{"compound": "Ag₄SnSiS₆", "space_group": "Cm", "system": "under +3% shear between [100] and [010]", "method": "r2SCAN", "energy relative to the unstrained cell [meV/atom]": 0.897, "shear stress [GPa]": 0.423}
{"compound": "BaSrY2O5", "space_group": "P-1", "system": "+1.5% biaxial strain in the (001) plane", "method": "HSE06", "calculated smallest direct gap [eV]": 4.812}
{"compound": "In₃Ga₃P₅As", "space_group": "P3m1", "system": "uniaxially strained by -1% along [11̄00]", "method": "r2SCAN", "calculated smallest direct gap [eV]": 1.002}
{"compound": "Na2SrSnSe4", "space_group": "I-42m", "method": "PBEsol", "lowest optical phonon at the zone centre (negative if imaginary) [cm⁻¹]": -28.68}
{"compound": "SrNbNO₂", "space_group": "Ima2", "system": "at 15 GPa", "method": "HSE06", "longest distance from O to its first shell of neighbours [Å]": 1.974, "change in volume [%]": -8.140}
{"compound": "VPt₄", "space_group": "C2/m", "system": "in the VAu₄ lattice", "method": "HSE06", "calculated band gap [eV]": 0.0}
{"compound": "HfMn₂Ni₉", "space_group": "P4/mmm", "system": "uniaxially strained by -1.5% along [100]", "method": "PBEsol+DMFT", "largest lasting moment of a d shell in the paramagnet [μB]": 3.510, "largest instantaneous moment of a d shell [μB]": 3.676}
{"compound": "Li₂Si₃O₇", "space_group": "Pbcm", "system": "uniaxially strained by +1.6% along [100]", "method": "rigid-ion Morse (force field)", "volume [Å³ per atom]": 12, "measured": "unstrained Li2Si3O7 (Pbcm): volume = 11.95 Å³/atom (298 K, diffraction)"}
{"compound": "Ba₃SrAu₂O", "space_group": "C2/m", "system": "uniaxially strained by +1% along [010]", "method": "MACE-MPA-0 (machine-learned potential)", "volume [Å³ per atom]": 33}
{"compound": "Mo₂Ni₃Au₃", "space_group": "Pmmn", "method": "SOGGA11", "calculated band gap [eV]": 0.0}
{"compound": "CuGa₂AsSe₂", "space_group": "I4̄m2", "method": "PBEsol", "reflectance at 589 nm [%]": 32.84, "refractive index at 589 nm": 3.452, "extinction coefficient at 589 nm": 0.860, "refractive index at 193 nm": 1.632, "extinction coefficient at 193 nm": 2.537}
{"compound": "Hf₄C₂GeZn", "space_group": "P6̄m2", "method": "WC", "density of states within about 0.2 eV of the Fermi level [states/eV per atom]": 0.463}
{"compound": "L12 TiPt₃", "space_group": "Pm3̄m", "system": "uniaxially strained by -0.5% along [001]", "method": "optB88-vdW", "calculated band gap [eV]": 0.0}
{"compound": "FeCo₂Rh", "space_group": "Pmm2", "method": "PET-OMat-S (machine-learned potential)", "remark": "not the ground state", "volume [Å³ per atom]": 12}
{"compound": "Nb₂MnFeIr₂Al₂", "space_group": "P4̄m2", "method": "MS1", "net moment [μB per atom]": 0.1}
{"compound": "CaY₂O₄", "space_group": "Fd3̄m", "method": "MACE-MPA-0+D3(BJ) (machine-learned potential)", "volume [Å³ per atom]": 16}